Calculated properties

At the r2SCAN+U+rVV10 level, Bi2Fe2O5 (Ima2) shows an average volume per atom of 14.5 Å^3/atom. According to DFT-r2SCAN, AlOsO₄ (I4₁md, #109) has an average volume per atom of 9.9 Å^3/atom. At the DFT-r2SCAN level, Mg₃Co₄Ge₃ (P4/nmm, #129) shows a calculated density of 5.91 g/cc, an E_hull (compound itself excluded from the hull) of 5 meV/atom, a cohesive energy Ec of 3.75 eV/atom and a Fermi-level density of states of 0.47 per eV per atom. According to DFT-r2SCAN, Fe₃GaO₆ (Pna2₁, #33) has a largest atomic magnetic moment of 3.81 Bohr magnetons, a magnetisation μ0M of 0.56 T and a ferromagnetic stabilization energy relative to the lowest competing magnetic order of -260 meV per magnetic atom. According to DFT-r2SCAN, CsBiMoSe₅ (P1, #1) has an average volume per atom of 33.1 Å^3/atom. According to DFT-PBEsol, LaCoC (P42/mmc) has a ΔHf of -0.17 eV/atom. At the DFT-HSE06 level, BaSrHfTiO₆ (F-43m, #216) shows a computed band-gap energy of 4.05 eV. At the r2SCAN+rVV10 level, CsRb₂TlAt₄ (R-3m, #166) shows a modulus of rigidity of 5 GPa and a Young's modulus E of 14 GPa. According to DFT-r2SCAN, K₃BaNb₂Mo₂O₁₂ (Fdd2, #43) has a ΔHf of -2.61 eV/atom. At the r2SCAN+U level, Li₂NiMn₂AlO₈ (C2/m, #12) (elements: Al and Ni) shows a formation energy E_f of the most favorable Al–Ni swap defect of 0.17 eV. According to DFT-r2SCAN, ZrNiCu₂ (Pmc2₁, #26) has an average volume per atom of 13.8 Å^3/atom. According to r2SCAN+rVV10, Fe3VS4 (P63mc) has a bulk modulus B of 93 GPa. According to DFT-HSE06, Cs₄AsS₅ (C2/m, #12) has a computed band-gap energy of 2.48 eV. According to DFT-r2SCAN, the (101) surface plane of Ba₂LaF₇ (Immm, #71) has a surface energy γ of 0.48 J/m². At the r2SCAN+rVV10 level, Sn3Se5 (C2/m) shows a ΔHf of -0.41 eV/atom. At the DFT-r2SCAN level, Hf₂Nb₂Mn₆GaAl (P-3m1, #164) shows a ΔHf of -0.24 eV/atom. According to r2SCAN+rVV10, KNbMoO₆ (P4₁, #76) has a net spin moment of 0.00 μ_B/atom. At the anisotropic Eliashberg theory in r2SCAN level, Zr2TiN2 (C2/m) shows an anisotropic Eliashberg Tc (r2SCAN) of 0.3 K. According to DFT-r2SCAN, YFe₃Al₂ (P6/mmm, #191) has a ΔHf of -0.23 eV/atom. At the DFT-r2SCAN level, ScMo₃Mn₈Al₆C₆ (Cm, #8) shows a ΔHf of -0.22 eV/atom. At the DFT-r2SCAN level, Mg₂O (P-3m1, #164) shows an average volume per atom of 13.4 Å^3/atom. At the DFT-r2SCAN level, D03 Fe₃Co shows a net spin moment of 2.43 μ_B/atom. Experiment gives Fe0.75Co0.25 (alloy, Im-3m) a saturation moment per atom of 2.45 μB (magnetization). At the r2SCAN+U level, Mn₂MoF₇ (P2₁, #4) shows a ΔHf of -2.84 eV/atom. At the DFT-r2SCAN level, GeSeS₂ (R-3, #148) shows a ΔHf of -0.24 eV/atom. According to r2SCAN+rVV10, CrP₂N₅ (P-1, #2) (remark: the magnetic order is undecided) has a net spin moment of 0.17 μ_B/atom. At the PBEsol+DMFT at 600 K with a fixed double counting, paramagnetic level, TiMo₆S₈ (R-3, #148) (double counting: fixed, bands: pbesol, kelvin: 600) shows a paramagnetic DMFT band gap of 0.0 eV, a DMFT mass enhancement of 2.16, a DMFT electronic specific heat coefficient per formula unit of 40.0 mJ/(mol K²), a largest dynamically screened local magnetic moment along a single axis in the paramagnetic phase (DMFT) of 1.16 Bohr magnetons and a highest DMFT-calculated instantaneous local moment along the quantization axis of 1.77 Bohr magnetons. At the DFT-r2SCAN level, Co₁₁Ni₂Ga₃ (R-3m, #166) shows a ΔHf of -0.07 eV/atom. According to DFT-HSE06, LiCuMgSiS4 (I-4) has a computed direct gap Eg^dir of 3.71 eV. According to r2SCAN+rVV10, zinc-blende AlP (F-43m, #216) has an average volume per atom of 20.5 Å^3/atom. According to DFT-r2SCAN, the (101) surface of Ca6Mg3Al (P21/m) has a surface energy γ of 0.65 J/m². At the DFT-r2SCAN level, V₂(CN₂)N₂ (Cmc2₁, #36) shows a ΔHf of -0.54 eV/atom. According to r2SCAN+rVV10, TiPt₃Sb₅ (P1, #1) has an average volume per atom of 22.3 Å^3/atom.